cubic magnesium germanide
functional: LDA
calculated band gap: 0.4 eV
experimental value: band gap 0.57 eV (0 K, indirect)

Mn2PdZn (P4/mmm)
functional: PET-OMat-S (machine-learned potential)
remark: not the ground state; without LO-TO splitting
highest zone-center phonon frequency: 226 cm-1

ordered Mg0.5Cd0.25Zn0.25O (P4/mmm), +3% (001) biaxial strain
functional: LDA
energy relative to the unstrained cell: 14.81 meV/atom
mean in-plane stress, positive in tension: 7.317 GPa

Co3Pd (Imm2), non-spin-polarized
functional: TPSS
remark: doubtful
density of states within about 0.4 eV of the Fermi level: 2.544 states/eV per atom

PbZnSSe (P4/mmm)
functional: PBEsol
formation energy: -0.4 eV/atom

Pd2Ag7Cu3Sn4 (Pm), -3.6% uniaxial strain parallel to [001]
functional: PBE
density of states within about 0.4 eV of the Fermi level: 0.310 states/eV per atom

SnSe, sheet
functional: HSE06
remark: doubtful
electron affinity: 3.8 eV

sodium iron arsenide (P4/nmm), +2% uniaxial strain parallel to [001]
functional: WC
remark: doubtful
density of states within about 0.2 eV of the Fermi level: 0.538 states/eV per atom
energy relative to the unstrained cell: 1.390 meV/atom
uniaxial stress, positive in tension: 0.980 GPa

InFe3O6 (R3)
functional: HSE06
largest spin moment on one atom: 4.175 μB

Mo2Co2NiSi4 (P3m1), +1.5% biaxial strain in the (0001) plane
functional: PBEsol
strain normal to the (0001) plane: -1.428 %

LiCu2P2 (I4/mmm)
functional: PBEsol
volume: 14 Å³/atom
experimental value: volume 14.43 Å³/atom (diffraction)

TmNi10Ge2 (P4/nmm)
functional: PBE
volume: 12 Å³/atom

ordered Ga0.5Al0.5P (R3m), -0.75% (11-20) biaxial strain
functional: PBEsol
strain normal to the (11-20) plane: 0.469 %

ordered Sn0.5Si0.5O2 (Pmma)
functional: PBEsol
remark: doubtful
hole mass (harmonic mean over directions): 1.657 m_e

lanthanum scandate (P3m1)
functional: WC
calculated smallest direct gap: 3.758 eV
experimental value: LaScO3 (Pnma): band gap 6.0 eV (onset of optical conductivity)

ordered Sb2S1.5Te1.5 (C2/m), -2.4% uniaxial strain parallel to [001]
functional: LDA
energy relative to the unstrained cell: 2.888 meV/atom
uniaxial stress, positive in tension: -1.358 GPa

C54 TiSi2 (Fddd)
functional: LDA
density of states within about 0.2 eV of the Fermi level: 0.377 states/eV per atom

L12 TaIr3 (Pm-3m)
functional: PBE
elastic constant C44: 254.0 GPa
Poisson's ratio (Hill average): 0.235
longitudinal speed of sound in a polycrystal: 5.381 km/s
transverse speed of sound in a polycrystal: 3.165 km/s
elastic Debye temperature: 422.6 K

Mg2PBr (R3m), -2% (11-20) biaxial strain
functional: GLLB-SC
calculated smallest direct gap: 1.928 eV

ordered AlP0.5As0.5 (R3m), +3.6% shear, axes [0001] and [1-100]
functional: GFN1-xTB (tight binding)
energy relative to the unstrained cell: 2.405 meV/atom
shear stress: 0.982 GPa

Sr2Cl2BrI (R3m), +2.4% biaxial strain in the (0001) plane
functional: PBEsol
hole mass (harmonic mean over directions): 1.598 m_e
energy relative to the unstrained cell: 3.056 meV/atom
mean in-plane stress, positive in tension: 0.592 GPa

ordered Hg0.5Zn0.5Se (R3m), +0.8% (11-20) biaxial strain
functional: PET-MAD-S 1.6 (machine-learned potential)
energy relative to the unstrained cell: 1.062 meV/atom
mean in-plane stress, positive in tension: 0.765 GPa

GeSi3 (P3m1), +1% biaxial strain in the (10-10) plane
functional: LDA
remark: without LO-TO splitting
highest zone-center phonon frequency: 495 cm-1
experimental value: Si0.75Ge0.25 (diamond-type random alloy, Fd-3m): highest zone-centre phonon 502 cm⁻¹ (film, 300 K, Raman scattering)

Cd2Ge (Fm-3m)
functional: LDA
volume: 22 Å³/atom